DFT results

## orthorhombic tantalum disilicide in Cmcm, #63
PBEsol results
density of states N(E) averaged over approximately EF ± 0.2 eV: 0.422 states/eV per atom

## tetragonal Pd3Au in I4/mmm, #139, -0.75% (100) biaxial strain
PBEsol results
softest optical mode frequency at q = 0 (negative if unstable): 130.8 cm-1

## elpasolite CABB, under 4 GPa
PBEsol results
remark: without LO-TO splitting
top zone-centre optical mode: 214 cm-1
expt.: Cs2AgBiBr6 (Fm-3m) at ambient pressure: highest zone-centre phonon 175 cm⁻¹ (single crystal, Raman spectroscopy at 532 nm)

## monoclinic ScIn2Te2S2 in Cm, #8
HISS results
cell volume per atom: 27.0 Å3/atom